First-principles data

compound & space group & system & experimental value & theory & average volume per atom [Å³/atom] \\
\hline
CuIn2GeO6 & #187 & - & - & DFT (LDA) & 11.4 \\
Sn2CGe & #115 & - & - & PBE+D3(BJ) & 22.3 \\
intermetallic LaPb3 & #221 & - & volume = 29.52 Å³/atom (diffraction) & DFT-r2SCAN & 30.2 \\
intermetallic LaCo9In2 & #127 & - & - & DFT-PBE & 14.2 \\
magnesium metaphosphate (MgP2O6) & #15 & - & - & DFT-PBEsol & 11.3 \\
hafnium pentatelluride (HfTe5) & #63 & biaxial ε∥ = +2%, (010) plane & unstrained HfTe5 (Cmcm): volume = 32.95 Å³/atom (diffraction) & SevenNet-0+D3(BJ) (machine-learned potential) & 32.3 \\
W3Ag2 & Fmmm & - & - & EAM (force field) & 16.8 \\
intermetallic RuCuAl4 & #123 & - & - & DFT-r2SCAN & 16.4 \\